DFT results

1T-hafnium diselenide by DD-PBE0 -> theoretical minimum direct energy gap 2.049 eV; vs experiment: smallest direct gap = 2.02 eV (1T, reflectivity)